DFT results

With vdW-DF3-opt2, we obtain for ZrAgZn4 in F-43m a volume of 15.8 Å³ per atom. Calculations on La4S2TeSeH4 in C2/m (+1.6% biaxial strain in the (001) plane) with r²SCAN yield a volume of 20.2 Å³ per atom. Calculations on Cd3STe2 in Imm2 (-1% biaxial strain in the (001) plane) with HSE yield a volume of 31.5 Å³ per atom. Calculations on Mg2SeTe in P3m1 (at 6 GPa) with HSE yield a volume of 26.6 Å³ per atom. With BEEF-vdW, we obtain for B19 MoRh in Pmma (+2.4% uniaxial strain along [010]) a volume of 15.1 Å³ per atom. With TM, we obtain for Ga4AsSb3 in P-4m2 a volume of 26.7 Å³ per atom. With PET-OMat-S (machine-learned potential), we obtain for Al3B2As5 in R3m (+2.4% biaxial strain in the (10-10) plane) a volume of 20.3 Å³ per atom. With GGA-PBEsol, we obtain for Cu in Fm-3m a volume of 11.4 Å³ per atom. In the lab, it shows a volume of 11.83 Å³/atom (diffraction). Calculations on NaAsS2 in R-3m with mBEEF yield a volume of 19.8 Å³ per atom. When NaAsS2 (P21/c) is measured, the volume is 23.13 Å³/atom (diffraction). Calculations on AuCuIn4 in I422 with SCAN+rVV10 yield a volume of 20.2 Å³ per atom. Calculations on La4Sc2O9 in P-3m1 with MACE-MPA-0 (machine-learned potential) yield a volume of 14.8 Å³ per atom. With HSE06+D3(BJ), we obtain for ZrTiS6 in Pm a volume of 18.6 Å³ per atom.